Simulation summary

- TaIrGe in P-43m: GGA-PBEsol volume 18.5 Å³ per atom
- FeB-type zirconium monogermanide, pressurized to 8 GPa: optB86b-vdW volume 17.9 Å³ per atom
- Ru2In3Pb in Fmmm: r2SCAN+SOC volume 21.6 Å³ per atom
- Co2Cu3NiAl6 in Pm, +4.5% uniaxial strain parallel to [001]: r²SCAN volume 12.4 Å³ per atom
- PdRu in P-3m1: LDA volume 13.7 Å³ per atom
- MoRu8 in I4/mmm: MACE-MPA-0 (machine-learned potential) volume 14.2 Å³ per atom
- MgHgZn3Te5 in Imm2: WC volume 30.1 Å³ per atom
- CGe2Si5 in Pmm2: LDA volume 17.5 Å³ per atom
- VHfS4 in I-4, opposite spins on successive (110) layers: GGA-PBEsol volume 24.1 Å³ per atom
- Zr3O in P6322, under biaxial strain of -1.5% in the (11-20) plane: BEEF-vdW volume 17.9 Å³ per atom; vs measured: unstrained Zr3O (R-3c): volume = 17.83 Å³/atom (diffraction)
- InGa4Al2P7 in R3m: GGA-PBEsol volume 20.9 Å³ per atom
- BaSrMgGa2As4 in Cm: SevenNet-l3i5 (machine-learned potential) volume 25.4 Å³ per atom
- TaNbSSe3 in P-3m1, pressurized to 8 GPa: LDA volume 18.1 Å³ per atom
- RbPbBr3 in R-3c: MACE-MPA-0 (machine-learned potential) volume 41.0 Å³ per atom
- Ga6As5Sb in P3m1: r2SCAN+D3(BJ) volume 23.4 Å³ per atom
- Y2Ni2In in Immm: GGA-PBEsol volume 19.3 Å³ per atom
- HfZrGa2 in I-4m2: PET-MAD-S 1.6 (machine-learned potential) volume 18.8 Å³ per atom
- Ni3Te4 in R-3m, pressurized to 15 GPa: HSE volume 17.5 Å³ per atom
- NbRu5Ge4 in P4/mmm: GGA-PBEsol volume 13.8 Å³ per atom
- CdZnS2 in P-4m2, under biaxial strain of +1.6% in the (110) plane: GGA-PBEsol volume 22.1 Å³ per atom
- Ta3Ti2W3 in Immm, +0.8% uniaxial strain along [001]: PET-MAD-S 1.6 (machine-learned potential) volume 17.0 Å³ per atom
- CdI2-type hafnium ditelluride: LDA volume 27.4 Å³ per atom
- Sc8Fe3RuPd4 in I4/mmm, +1% uniaxial strain parallel to [001]: r²SCAN volume 16.6 Å³ per atom
- Ta6MoW4Rh in Imm2: r²SCAN volume 16.6 Å³ per atom